DFT results

Formula	Symmetry	System	Theory	Remark	Result	experimental value
RuIr7	Fm-3m	-	BEEF-vdW	-	density of states within about 0.2 eV of the Fermi level 0.952 states/eV per atom; shear modulus (Hill average) 215.6 GPa; Young's modulus (Hill average) 529.9 GPa; elastic constant C11 554.3 GPa; elastic constant C12 211.4 GPa; elastic constant C44 251.4 GPa	-
ScPdAg	Cmcm	+1.5% shear strain between [010] and [100]	HSE	-	density of states within about 0.2 eV of the Fermi level 0.346 states/eV per atom; energy relative to the unstrained cell 0.662 meV/atom; shear stress 0.821 GPa	-
ZrFeIrIn	F-43m	-	DFT-LDA	-	density of states within about 0.2 eV of the Fermi level 0.299 states/eV per atom; mean Fermi velocity 2.354 10⁵ m/s	-
HfPdAgAl	F-43m	-	vdW-DF-cx	-	density of states within about 0.2 eV of the Fermi level 0.394 states/eV per atom; mean Fermi velocity 5.272 10⁵ m/s	-
Ti4ZnInN2	P-6m2	-1% uniaxial strain along [1-100]	LAK	-	density of states within about 0.2 eV of the Fermi level 0.450 states/eV per atom	-
Ag4Zn2InGa	Cmmm	+0.75% strain applied along the [001] axis	GGA-PBEsol	-	density of states within about 0.2 eV of the Fermi level 0.278 states/eV per atom	-
A15 niobium-tin	-	-	r²SCAN	-	density of states within about 0.2 eV of the Fermi level 1.382 states/eV per atom	-
ZrV2C	Cmcm	-	optB88-vdW	-	density of states within about 0.2 eV of the Fermi level 0.801 states/eV per atom	-
manganese monogermanide	P6/mmm	-	HSE	-	density of states within about 0.2 eV of the Fermi level 0.346 states/eV per atom; spin polarisation near the Fermi level -5.94 %; largest spin moment on one atom 4.122 μB	MnGe (B20, P213): ordered moment = 1.81 μB (for Mn, neutron powder diffraction)
NbCu3	P4/nmm	keeping the NbAu3 lattice	GGA-PBEsol	-	density of states within about 0.2 eV of the Fermi level 0.743 states/eV per atom	-
YGe3	Cmcm	+2% strain applied along the [010] axis	r2SCAN+D3(BJ)-ATM	-	density of states within about 0.2 eV of the Fermi level 0.277 states/eV per atom; energy relative to the unstrained cell 3.311 meV/atom; uniaxial stress, positive in tension 2.563 GPa	-
Ti2S	P63/mmc	-	r2SCAN+SOC	-	density of states within about 0.2 eV of the Fermi level 0.691 states/eV per atom	-
scandium monogermanide	Pnma	-	r²SCAN	-	density of states within about 0.2 eV of the Fermi level 0.425 states/eV per atom	-
LaRu2Si2N	I4/mmm	+3% strain applied along the [110] axis	DFT-LDA	-	density of states within about 0.2 eV of the Fermi level 0.262 states/eV per atom; energy relative to the unstrained cell 7.467 meV/atom; uniaxial stress, positive in tension 5.297 GPa	-
Y3SbBi2	P-3m1	-	HSE03+SOC	-	density of states within about 0.2 eV of the Fermi level 0.136 states/eV per atom	-
Ba4PtP	P2/m	+0.5% (010) biaxial strain	DFT-LDA	-	density of states within about 0.2 eV of the Fermi level 0.697 states/eV per atom	-
ZrRhPdAg	Pmmm	-	GGA-PBEsol	-	density of states within about 0.2 eV of the Fermi level 0.207 states/eV per atom; mean Fermi velocity 3.910 10⁵ m/s	-
RhCu2Al	F-43m	-	BEEF-vdW	-	density of states within about 0.2 eV of the Fermi level 0.444 states/eV per atom; mean Fermi velocity 6.521 10⁵ m/s; Drude plasma energy (mean over directions) 6.659 eV; resistivity times mean free path, ρλ (mean over directions) 8.418 10⁻¹⁶ Ω m²	-
Zr2Ir3Al2	R-3m	-	r²SCAN	-	density of states within about 0.2 eV of the Fermi level 0.239 states/eV per atom	-
NiFe3	Pmmm	-	BLYP	-	density of states within about 0.2 eV of the Fermi level 1.131 states/eV per atom; mean Fermi velocity 2.627 10⁵ m/s; spin polarisation near the Fermi level -55.90 %; largest spin moment on one atom 2.503 μB	-
MgLuPdAg	F-43m	-	DFT-LDA	-	density of states within about 0.2 eV of the Fermi level 0.578 states/eV per atom; mean Fermi velocity 6.835 10⁵ m/s	-
BaCdPt2Al	I-4m2	-	GGA-PBEsol	doubtful: it relaxed to a cell whose proportions differ from the given one's by over 8%	density of states within about 0.2 eV of the Fermi level 0.457 states/eV per atom; shear modulus (Hill average) 21.46 GPa; Young's modulus (Hill average) 59.65 GPa; elastic constant C11 108.2 GPa; elastic constant C12 68.49 GPa; elastic constant C13 85.38 GPa	-
PtSi4C4Sn	P3m1	+1.5% (11-20) biaxial strain	BLYP	-	density of states within about 0.2 eV of the Fermi level 0.147 states/eV per atom; energy relative to the unstrained cell 6.366 meV/atom; mean in-plane stress, positive in tension 4.952 GPa	-
CaAu2	Imma	-	r2SCAN+D3(BJ)	-	density of states within about 0.2 eV of the Fermi level 0.294 states/eV per atom	-
MgAl8	I4/mmm	-	HSE12s	doubtful	density of states within about 0.2 eV of the Fermi level 0.322 states/eV per atom	-
Zr4InB2Se	P-6m2	keeping the Zr4InC2Se lattice	r2SCAN+rVV10	-	density of states within about 0.2 eV of the Fermi level 0.427 states/eV per atom	-
TaMn	Pm-3m	-	DFT-LDA	-	density of states within about 0.2 eV of the Fermi level 0.279 states/eV per atom; mean Fermi velocity 6.537 10⁵ m/s	-
MgVGe	P4/nmm	at 4 GPa	HSE12s+SOC	-	density of states within about 0.2 eV of the Fermi level 0.417 states/eV per atom	-
HfNi2Si2	I4/mmm	at 5 GPa	HSEsol	-	density of states within about 0.2 eV of the Fermi level 0.329 states/eV per atom	-
AuIn2	P4/nmm	-	r²SCAN	-	density of states within about 0.2 eV of the Fermi level 0.351 states/eV per atom; Drude plasma energy (mean over directions) 7.860 eV; Drude plasma energy (in the basal plane) 7.980 eV; Drude plasma energy (along c) 7.613 eV; resistivity times mean free path, ρλ (mean over directions) 10.19 10⁻¹⁶ Ω m²; resistivity times mean free path, ρλ (in the basal plane) 9.815 10⁻¹⁶ Ω m²	-
BaSrCaFeO6	F-43m	-	mBEEF	-	density of states within about 0.2 eV of the Fermi level 0.388 states/eV per atom; spin polarisation near the Fermi level -99.93 %; largest spin moment on one atom 2.366 μB	-
infinite-layer SrCuO2	P4/mmm	-	HSE	-	density of states within about 0.2 eV of the Fermi level 0.138 states/eV per atom	-